Calculations on Mn2Fe5 (space group R-3m) (+1.5% uniaxial strain along [0001]) with MEAM (force field) yield a volume of 12.0 Å³/atom.

With PET-MAD-S 1.6 (machine-learned potential), we obtain for α-quartz silica ((10-10) in-plane biaxial strain of +1.2%) an energy relative to the unstrained cell of 1.223 meV/atom and a mean in-plane stress, positive in tension of 1.281 GPa.

With DFT (PBE), we obtain for NbMo3Se4Te4 (space group P3m1) a calculated band gap of 0.00 eV.

With GFN1-xTB (tight binding), we obtain for 2H-tungsten diselenide a calculated smallest direct gap of 1.970 eV. Measurements on it find a smallest direct gap of 1.62 eV (300 K, piezoreflectance).